When SnAl2C in R-3m is calculated with DFT (PBEsol), the near-Fermi-level density of states (DOS, window half-width ≈ 0.2 eV) is 0.261 states/eV per atom, the average band velocity magnitude at EF is 10.13 10⁵ m/s, the G_VRH is 44.49 GPa, the Young's modulus E in the Hill approximation is 116.9 GPa, the C11 is 222.6 GPa and the C12 is 56.50 GPa.
When Cr8Ir in I4/mmm (+3% uniaxial strain along [001]) is calculated with DFT (PBEsol), the near-Fermi-level density of states (DOS, window half-width ≈ 0.2 eV) is 1.076 states/eV per atom, the E_strain is 12.25 meV per atom and the uniaxial stress (+ tensile, − compressive) is 10.78 GPa.
When Ru3Zn in Imm2 is calculated with DFT (r2SCAN), the calculated band-gap energy is 0.00 eV.
We ran PET-OMat-S (machine-learned potential) on Ti3Rh2Cu2Al in Pmm2 and found that its ΔHf is -0.40 eV per atom.
When FeTaNbO6 in Cm (spins up-up-down) is calculated with hybrid DFT (HSE06), the magnetic moment per atom is 0.15 μB/atom.
When Cd2InVAs4 in I-4 (+1.5% biaxial strain in the (001) plane) is calculated with PET-OMat-S (machine-learned potential), the E_strain is 1.889 meV per atom and the mean in-plane stress (negative in compression) is 0.731 GPa.
When ScSiSe3 in R-3 (+4.5% biaxial strain in the (0001) plane, other dimensions held) is calculated with rev-vdW-DF2, the E_strain is 33.90 meV per atom and the mean in-plane stress (negative in compression) is 4.688 GPa.
When Ti5Ga3 in Cmmm is calculated with DFT (PBEsol), the volume per atom is 15.5 A^3/atom. Measurements on Ti5Ga3 (P63/mcm) find a volume of 16.55 Å³/atom (diffraction).
When LaCuSb in P63/mmc is calculated with DFT (r2SCAN), the volume per atom is 24.9 A^3/atom.
We ran MACE-MPA-0 (machine-learned potential) on BaNdPt4 in F-43m and found that its bulk elastic modulus is 122 GPa.
When Co2Pt2Ni3Al7 in P4/mmm is calculated with DFT (PBEsol), the a-axis lattice constant is 2.851 Å, the c lattice constant is 21.22 Å, the ρ_calc is 8.403 g/cm³, the average nearest-neighbor distance is 2.493 Å, the shortest Co–neighbor distance in the first coordination shell is 2.452 Å and the longest Co–X distance (X = first-shell neighbor) is 2.474 Å.
When Ti4WCo in Cmmm is calculated with DFT (r2SCAN), the ΔHf is -0.03 eV per atom.